Simulation summary

When ordered K0.75Li0.25I [Pm-3m, no. 221] is calculated with GGA-PBE, the formation energy is -1.47 eV per atom. When ferroelectric NaNO2 is calculated with r²SCAN (remark: doubtful), the lattice constant a is 3.457 Å and the shortest distance from Na to its first shell of neighbours is 2.425 Å. When it is measured, a = 3.502, b = 5.379, c = 5.521 Å (30 K, diffraction, on the paper's own axes).